First-principles data

Compound  Symmetry  Theory  Volume [Å³/atom]  experiment
CsAs4F13  I-4  PBE  19.0  volume = 17.10 Å³/atom (200 K, diffraction)
SrIrIn₂  Cmcm  r2SCAN  24.3  -
Sr₂MgUO₆  I4/m  PBE  14.1  -
Hf₅FeTe₂  I4/mcm  r2SCAN+rVV10  20.2  -